barium zinc tungstate (Fm-3m) by WC => enthalpy of formation -2.5 eV per atom
fluorite-type Al2Cu(110), 12.3 Å film by DFT-PBE => WF 4.4 eV
CaMn2P2(11-20) (P-3m1), 5.6 Å film by DFT-PBE => WF 3.1 eV
CdPdO2 (Pmna), (110) surface, 3.5 Å film by HSEsol => computed band gap 1.9 eV
NbSiAs(100) (P4/nmm), 10.4 Å film by DFT-PBEsol => computed band gap 0.0 eV; vs lab value: bulk NbSiAs (P4/nmm): band gap = 0 eV (a metal, no gap)
HfVSe4 (P2/m), nanosheet, 2 layers by DFT (LDA) => WF 5.6 eV
MgNiO2 (R-3m), (11-20) surface, 6.0 Å film by DFT-PBE => WF 4.2 eV
Ru4GeSi3 (R3), neutral ruthenium-site vacancy (V_Ru) (next to 2 Ge, 6 Ru and 5 Si), 32-atom cell, from the pure elements by PET-MAD-S 1.6 (machine-learned potential) => defect formation enthalpy ΔH_f 1.4 eV